Calculated properties

| compound | space group | system | lab value | functional | remark | result |
|---|---|---|---|---|---|---|
| Mg6TeS5 | Cm, No. 8 | - | - | DFT (PBEsol) | doubtful | directional harmonic mean hole mass ⟨1/m_h*⟩⁻¹ 0.955 m_e |
| Sr2Fe2OSe2F2 | I4/mmm, No. 139 | - | - | PBEsol+DMFT | - | maximum long-time d-shell magnetic moment in the paramagnetic phase 3.808 μ_B; largest instantaneous d-shell magnetic moment 3.835 μ_B |
| SrHfSb | I4/mmm, No. 139 | - | - | r2SCAN meta-GGA | - | mass density 7.330 g/cm3; nearest-neighbor distance averaged over all atoms 3.125 Å; unit cell dimension a 4.450 Å; cell length c 17.75 Å; average distance from the Hf site to its 8 nearest neighbors 3.094 Å |
| Cs2LiAlCl6 | P-3m1, No. 164 | - | - | DFT (PBEsol) | - | lowest zone-center optical phonon frequency (negative if imaginary) 37.95 cm-1; one-third of the trace of the high-frequency dielectric tensor 2.895; long-wavelength refractive index n_∞ averaged over polarisation directions 1.702; birefringence Δn (n_e − n_o) -0.001 |
| La3AlO | Pm-3m, No. 221 | shear strain of +2.25% between the [110] and [001] directions | - | PET-MAD-S 1.6 (machine-learned potential) | without LO-TO splitting | highest Γ-point phonon frequency 324 cm-1 |
| Mg3Zn3Se4Te2 | P3m1 | - | - | PET-OMat-S (machine-learned potential) | - | shear modulus (VRH average) 18.39 GPa; aggregate Young's modulus Y (VRH) 48.51 GPa; stiffness matrix element C11 75.74 GPa; stiffness matrix element C12 32.72 GPa; stiffness matrix element C13 26.82 GPa; stiffness matrix element C33 77.33 GPa |
| IrPSe | Pmn21, No. 31 | - | - | r2SCAN meta-GGA | - | electron band mass 0.54 m_e |
| K2NaLiSSe | Pmm2, No. 25 | biaxial ε_∥ = +0.5%, (100) plane | - | DFT (PBEsol) | - | static dielectric constant κ 11 |
| TaCuAl | Imma, No. 74 | - | - | LAK | doubtful: it includes the strain energy of another functional's geometry | formation energy per atom -0.3 eV atom⁻¹ |
| Mo2Co3Ni | P-6m2, No. 187 | - | - | r2SCAN-L | doubtful: it includes the strain energy of another functional's geometry | formation energy per atom 0.2 eV atom⁻¹ |
| Sr2CuO3 | Immm, No. 71 | +2% [001] uniaxial strain | - | MS1 | - | average DOS within approximately ±0.2 eV of the Fermi level 0.120 states/eV per atom; energy relative to the unstrained structure 2.374 meV atom⁻¹; uniaxial tensile stress (negative in compression) 2.809 GPa |
| WIr4Al3 | P4/mmm, No. 123 | - | - | r2SCAN meta-GGA | - | mean atomic volume 14 A^3/atom |
| Ag2ZnSiSe2S2 | C2 | - | - | DFT (PBEsol) | - | mean atomic volume 22 A^3/atom |
| GaAl2PAs2 | I-4m2, No. 119 | +2% [001] uniaxial strain | - | r2SCAN meta-GGA | without LO-TO splitting | highest Γ-point phonon frequency 422 cm-1 |
| TaRhAl | Imma | - | - | DFT-LDA | - | average DOS within approximately ±0.2 eV of the Fermi level 0.997 states/eV per atom |
| Ir2CoAl3 | P4/mmm, No. 123 | - | - | DFT (PBEsol) | - | formation energy per atom -0.8 eV atom⁻¹ |
| AlB2 | P6/mmm, No. 191 | +2.4% [11-20] uniaxial strain | - | DFT (PBEsol) | - | lowest zone-center optical phonon frequency (negative if imaginary) 269.6 cm-1 |
| Ce3AlN | Pm-3m, No. 221 | - | - | r2SCAN meta-GGA | doubtful | lowest zone-center optical phonon frequency (negative if imaginary) 92.38 cm-1 |
| La2Zr2O5S2 | I4/mmm, No. 139 | at 6 GPa | - | DFT (PBEsol) | without LO-TO splitting | highest Γ-point phonon frequency 870 cm-1 |
| SrPdRuGe2 | F222, No. 22 | - | - | HSE06 hybrid DFT | - | average DOS within approximately ±0.4 eV of the Fermi level 0.260 states/eV per atom |
| Na2CdSSe | Cm, No. 8 | - | - | r2SCAN meta-GGA | - | calculated bandgap energy 1.4 eV |
| TiNb3C4 | Pm-3m, No. 221 | - | - | DFT (PBEsol) | - | lowest zone-center optical phonon frequency (negative if imaginary) 218.9 cm-1 |
| SnSi4C | Imm2, No. 44 | at 4 GPa | - | DFT (PBEsol) | - | lowest zone-center optical phonon frequency (negative if imaginary) 77.00 cm-1 |
| Rb2Ca2H4ClF | I4/mmm, No. 139 | - | - | SG4 | - | electron band mass 0.51 m_e |
| AlGaSeS | Pm, No. 6 | - | - | rVV10 | - | directional harmonic mean hole mass ⟨1/m_h*⟩⁻¹ 0.335 m_e; shear modulus (VRH average) 17.67 GPa; aggregate Young's modulus Y (VRH) 44.97 GPa; max. Γ phonon freq. (computed cell) 408.3 cm-1; Ga2SeS–Al2SeS mixing energy (P2/m endmembers as reference) -22.97 meV atom⁻¹; isotropic Poisson ratio (VRH) 0.272 |
| Ga5Al2SbAs6 | R3m, No. 160 | +2% [11-20] uniaxial strain | - | DFT (PBEsol) | - | lowest zone-center optical phonon frequency (negative if imaginary) 30.94 cm-1 |
| 1T-SnSe2 | - | - | volume = 25.73 Å³/atom (diffraction) | HSE06+D3 | - | mean atomic volume 27 A^3/atom |
| Sr2WAlO6 | Fm-3m, No. 225 | - | - | HSE06 hybrid DFT | - | bulk modulus K 193 GPa |
| K2SrSnTe4 | I-42m, No. 121 | +0.75% [100] uniaxial strain | - | r2SCAN meta-GGA | - | mean atomic volume 37 A^3/atom |
| Ca2Zn2SiGa | P-6m2 | - | - | SG4 | - | formation energy per atom -0.4 eV atom⁻¹ |
| TaNbC | P31m, No. 157 | - | - | r2SCAN meta-GGA | - | resistivity ρ at 300 K 35 μΩ-cm |
| TaNiAl | Imma, No. 74 | - | - | HSE06 hybrid DFT | - | calculated bandgap energy 0.0 eV |